Simulation summary

crystal & symmetry & system & measured & method & remark & result \\
\hline
Cs$_{2}$HgS$_{2}$ & P2$_{1}$/c, No. 14 & Al$_{\mathrm{Hg}}$ defect, sublattice concentration 1/6 & - & GGA-PBEsol & doubtful: the moment doesn't fit the electron count, so bands are partly filled on this k-mesh & net spin moment of the cell 0.751 μB; largest spin moment on one atom 0.065 μB \\
BAlNP & R3m, No. 160 & O$_{\mathrm{N}}$ defect, sublattice concentration 1/7 & - & GGA-PBEsol & - & lattice constant a 3.151 Å; lattice constant c 15.94 Å; mean distance from the doped site to its nearest neighbour 1.745 Å; change in volume per atom -0.148 % \\
orthorhombic As & - & - & volume = 22.43 Å³/atom (diffraction) & r²SCAN+D3(BJ) & - & volume 23.3 Å³ per atom \\
Ni$_{3}$Cu$_{3}$Sn$_{2}$ & Pmm2, No. 25 & Pt$_{\mathrm{Cu}}$ defect (site 2 of 2), sublattice concentration 1/12 & - & GGA-PBE & - & density of states within about 0.4 eV of the Fermi level 0.533 states/eV per atom \\
TiNiCu & I4mm, No. 107 & Va$_{\mathrm{Ni}}^{×}$ defect, 27-atom cell, chemical potentials of the pure elements & - & PET-OMat-S (machine-learned potential) & - & formation energy 1.90 eV \\
Y$_{2}$AuCuSb$_{4}$ & P$\bar{4}$m2, No. 115 & Y$_{\mathrm{Cu}}^{×}$ defect, 32 atoms per supercell & - & GGA-PBEsol & - & density of states within about 0.4 eV of the Fermi level 0.270 states/eV per atom \\
ordered Sn$_{0.125}$Si$_{0.875}$ & Pm, No. 6 & Va$_{\mathrm{Sn}}^{×}$ defect, 32-atom supercell, -1% in-plane biaxial strain, (001)-oriented (hexagonal parent {10-10}) & - & GGA-PBEsol & - & theoretical gap between filled and empty levels 0.000 eV \\
ordered NiGe$_{0.5}$Si$_{0.5}$ & P2$_{1}$/m, No. 11 & (001) surface, film 5.8 angstroms in thickness & - & GGA-PBE & - & work function 4.34 eV \\
MnFeCo$_{2}$ & P4mm, No. 99 & (110) surface, film 3.4 angstroms in thickness & - & GGA-PBEsol & - & net magnetic moment 2.43 μB per atom \\
GeSi$_{5}$ & Cm, No. 8 & O$_{\mathrm{i}}^{×}$ defect, supercell size: 36 atoms, chemical potential limit: Ge-rich & - & r²SCAN & doubtful & formation energy -3.32 eV \\
ZrNbZn$_{2}$ & Amm2, No. 38 & - & - & MACE-MPA-0 (machine-learned potential) & - & volume 17.5 Å³ per atom \\
ordered Ga$_{0.5}$Al$_{0.5}$P & R3m, No. 160 & Va$_{\mathrm{P}}^{×}$ defect (next to 3 Al and 1 Ga), 28 atoms per supercell & - & WC & - & net spin moment of the cell 0.969 μB; largest spin moment on one atom 0.142 μB \\